DFT results

## orthorhombic As4Sr3 [Fdd2]
r2SCAN+rVV10 results
mean atomic volume: 28 Å3/atom
measured: volume 28.30 Å³/atom (diffraction)

## GeAs [P63/m]
r²SCAN results
mean atomic volume: 39 Å3/atom